Calculated properties

TM gives a (010) film of Cs4PtO4 (about 13 Å thick (on the ordered crystal's own axes), with Se for the outermost O) a work function Φ of 3.76 eV.
r²SCAN predicts that an antimony dopant on a selenium site (Sb_Se) in tetragonal Cd2SnSe4 (space group I-42m) (1 in 20) has a total spin moment per cell of 1 Bohr magnetons and a highest spin magnetic moment among all atomic sites of 0.387 Bohr magnetons.
r2SCAN+D3(BJ) predicts that the monoclinic Pd8InAl2(100) surface (space group C2/m) (19.3 Å film) has a density of states within about 0.2 eV of the Fermi energy of 0.388 states/eV per atom.
HSE12 predicts that the (001) surface of Sn2HgBi2 (space group P-1) (11.5 Å film) has a density of states within about 0.2 eV of the Fermi energy of 0.449 states/eV per atom.
vdW-DF3-opt2 predicts that an arsenic dopant on a selenium site (As_Se) in B1 YSe (1 in 27) has a density of states within about 0.4 eV of the Fermi energy of 0.467 states/eV per atom.
GGA-PBEsol gives Fe5Co3 (space group P4/mmm) a density of states within about 0.4 eV of the Fermi energy of 0.692 states/eV per atom, an electron spin polarization in an energy window around E_F of -35.62 % and a highest spin magnetic moment among all atomic sites of 2.707 Bohr magnetons.
r2SCAN+rVV10 gives Bi substituting for Hf in HfSnSe2Te2 (space group P-3m1) (1 in 4) a density of states within about 0.4 eV of the Fermi energy of 0.218 states/eV per atom.
GGA-PBEsol predicts that a (001) film of Sc6Ag5Sn (about 7 Å thick ({110} on the underlying cubic axes)) has a calculated band gap of 0.00 eV.
HSE gives a (100) film of BaMnN3 (about 8 Å thick (on the ordered crystal's own axes), with Re for the outermost Mn) a work function Φ of 4.09 eV.
r²SCAN predicts that monoclinic Cr3Pd7 (space group C2/m) (remark: not the ground state) has a density of states within about 0.2 eV of the Fermi energy of 0.975 states/eV per atom, an electron spin polarization in an energy window around E_F of 68.18 % and a highest spin magnetic moment among all atomic sites of 3.519 Bohr magnetons.
GGA-PBEsol gives rhombohedral CaAg2Ga (space group R-3m) a formation energy of -0.27 eV per atom.
GGA-PBEsol gives tetragonal LaYAgCu (space group P4mm) a bulk modulus K of 67 GPa.
SevenNet-0 (machine-learned potential) gives the (100) surface of Zr3B4 (space group Immm) (8.0 Å film) a surface energy σ of 2.68 J m⁻².
MACE-MPA-0 (machine-learned potential) gives Sr2OsRhO6 (space group R-3) a mean atomic volume of 12.8 A^3/atom.
GGA-PBEsol gives rhombohedral BaIrNiCu (space group R3m) a formation energy of -0.06 eV per atom.
BLYP predicts that the tetragonal CaRhSb2(100) surface (space group P4/nmm) (10.8 Å film) has a work function Φ of 3.57 eV.
HSE predicts that a (110) film of MgY2Sc (about 7 Å thick, with Al for the outermost Mg) has a work function Φ of 2.94 eV.
GGA-PBEsol gives trigonal SrAl2Ge2O8 (space group P-3) a CBM effective mass of 0.44 mₑ.
HSE gives an antimony dopant on a tin site (Sb_Sn) in hexagonal Ti2Sn (space group P6_3/mmc) (1 in 12) (remark: doubtful: the average over energy may be far from the value at the Fermi level itself, and can even change the other way) a density of states within about 0.4 eV of the Fermi energy of 0.559 states/eV per atom.
HISS gives the rhombohedral Cr2AlC(11-20) surface (space group R3m) (7.0 Å film) a calculated band gap of 0.00 eV. Experiment gives bulk Cr2AlC (P63/mmc) a band gap of 0 eV (a metal, no gap).
r²SCAN gives a bismuth dopant on a selenium site (Bi_Se) in alpha-GeSe (space group Pnma) (1 in 16) (remark: doubtful: it includes the strain energy of another functional's geometry) a substitution energy of 1.87 eV.
WC predicts that trigonal TlMnSbI6 (space group P312) has a highest spin magnetic moment among all atomic sites of 4.241 Bohr magnetons.
r²SCAN gives a (001) film of LaPd4Sn6 (about 10 Å thick (on the ordered crystal's own axes), with Pb for the outermost Sn) a work function Φ of 4.10 eV.
r²SCAN predicts that hexagonal La2AuZnSi2 (space group P-6m2) has a unit-cell parameter a of 4.278 Å and a unit-cell parameter c of 8.772 Å.
HSE gives the tetragonal IrCoPtAl(110) surface (space group P4mm) (3.9 Å film) a net spin moment of 0.80 μ_B/atom.
SCAN+rVV10 gives Zn8CdSe9 (space group Cm) (middle pair) a calculated widest DOS gap near the Fermi level E_F of 1.534 eV and a calculated occupied-unoccupied gap of 1.534 eV.
GGA-PBEsol gives a neutral chlorine monovacancy (V_Cl) in a sheet of AsSeCl (36-atom cell) a highest spin magnetic moment among all atomic sites of 0.079 Bohr magnetons.
GGA-PBEsol predicts that a neutral P vacancy (5-fold site) in In2PSb (space group P-1) (36-atom cell, from the pure elements) has an E_form of 0.82 eV.
HSE gives CaMg3Nb2N6 (space group P1) a hole eff. mass (directional harmonic avg.) of 0.638 mₑ.
r²SCAN gives a rhenium dopant on a magnesium site (Re_Mg) in rock-salt MgO (1 in 27) a substitution energy of 8.04 eV.
LDA gives the monoclinic InAlTe3(001) surface (space group P2_1/c) (11.1 Å film) a calculated E_g (direct) of 0.887 eV.
r²SCAN gives the (110) surface of Ca3Pd2Au (space group P4/mmm) (4.9 Å film) a work function Φ of 2.68 eV.